Calculated properties

[DFT (r2SCAN)] NbTaC2 in P4/mmm: electronic density of states near the Fermi level (within about 0.2 eV) = 0.325 states/eV per atom, average electron speed at the Fermi level = 8.842 10⁵ m/s
[PW91] cubic PbZrO3: electron effective mass m* = 0.28 mₑ
[GW (G0W0 from PBE)] rock-salt RbCl: theoretical band-gap energy = 7.78 eV; vs lab value: band gap = 8.3 eV
[DFT-PBEsol] hexagonal PbTiO3 in P63/mmc (remark: without LO-TO splitting): maximum zone-center phonon frequency (no LO-TO splitting) = 835 1/cm; vs lab value: PbTiO3 (tetragonal perovskite, P4mm): highest zone-centre phonon = 626.8 cm⁻¹ (ceramic, 300 K, unpolarised Raman)
[DFT-PBEsol] trigonal VNbC in P3m1: atomic volume = 12.3 Å^3/atom
[DFT (LDA)] Hg2TeS in P4/mmm, at 1 GPa: electronic density of states near the Fermi level (within about 0.2 eV) = 0.439 states/eV per atom, average electron speed at the Fermi level = 7.329 10⁵ m/s
[DFT (r2SCAN)] BaSrTi2O6 in P4mm: directionally averaged hole effective mass (harmonic mean) = 1.282 mₑ
[LAK] cubic NdRuO3 in Pm-3m: electronic density of states near the Fermi level (within about 0.2 eV) = 1.475 states/eV per atom, DOS spin polarization near E_F = 47.32 %, largest atomic spin magnetic moment = 3.180 Bohr magnetons
[DFT (LDA)] trigonal Ga3P2Sb in P3m1: formation energy per atom = -0.26 eV per atom
[DFT-PBEsol] tetragonal MnAgAl2 in P4/mmm: theoretical band-gap energy = 0.00 eV
[DFT (LDA)] InGa2Sb3 in I-4m2: atomic volume = 29.7 Å^3/atom
[DFT-PBE] trigonal Al2GaNP2 in P3m1, at a pressure of 3 GPa (remark: without LO-TO splitting): maximum zone-center phonon frequency (no LO-TO splitting) = 685 1/cm
[DFT (r2SCAN)] Ti2Si3C5 in P3m1, at 2 GPa: lattice constant a = 3.161 angstrom, cell parameter along the c axis = 13.09 angstrom, mass density = 3.521 g/cm3, mean nearest-neighbour (NN) spacing = 1.910 angstrom, minimum distance from Ti to its nearest neighbors = 1.973 angstrom, maximum first-shell Ti–neighbour separation r_max = 2.084 angstrom
[DFT-PBE] tetragonal Co2Cu in I4/mcm (remark: doubtful: it includes the strain energy of another functional's geometry): formation energy per atom = 0.41 eV per atom
[DFT-PBEsol] K2AgGaF6 in Fm-3m: formation energy per atom = -2.42 eV per atom
[mBJ] scacchite (MnCl2) in R-3m (remark: not the ground state): electron effective mass m* = 1.62 mₑ